Simulation summary

Cu13 Ni3 (Amm2, no. 38)
functional: r²SCAN
V/N: 11.2 A^3/atom

Al8 Co1 Hf2 (P4/mmm, no. 123)
functional: r²SCAN
V/N: 16.1 A^3/atom

As1 Hf1 Mn1 (Pnma, no. 62)
functional: r²SCAN
V/N: 15.9 A^3/atom

Ta3 Te2 (I4/mmm, no. 139)
functional: r²SCAN
V/N: 23.1 A^3/atom

copper arsenate (Cu₃(AsO₄)₂) (P1̄, no. 2)
functional: r2SCAN+U
V/N: 11.8 A^3/atom
experiment: Cu3(AsO4)2 (P21/c): volume = 11.85 Å³/atom (diffraction)

Hf1 O3 Zn1 (R3̄, no. 148)
functional: PBE0
V/N: 11.6 A^3/atom

Au1 F6 Sb1 (P1̄, no. 2)
functional: r²SCAN
V/N: 16.4 A^3/atom

Gd3 N1 O1 Se2 (C2/m, no. 12)
functional: r²SCAN
V/N: 21.4 A^3/atom

C3 Sn2 Ti5 (R3̄m, no. 166)
functional: r²SCAN
V/N: 13.9 A^3/atom

rucklidgeite (PbBi₂Te₄)
functional: vdW-DF-cx
V/N: 33.7 A^3/atom

Ag2 P2 Si1 (I4̄2d, no. 122)
functional: r²SCAN
V/N: 18.3 A^3/atom

Pb1 Sc4 Se3 (I4/mmm, no. 139)
functional: r²SCAN
V/N: 22.0 A^3/atom

C3 Hf4 Pd1 (R3̄m, no. 166)
functional: r²SCAN
V/N: 14.1 A^3/atom

dehydroxylated pyrophyllite (Al2Si4O11) (P-1)
functional: r2SCAN+rVV10
V/N: 12.8 A^3/atom
experiment: volume = 13.06 Å³/atom (diffraction)

O3 Sr1 Zn2 (Pmn2₁, no. 31)
functional: r²SCAN
V/N: 13.8 A^3/atom

Hf4 Ir1 Os3 (Im3̄m, no. 229)
functional: r²SCAN
V/N: 17.1 A^3/atom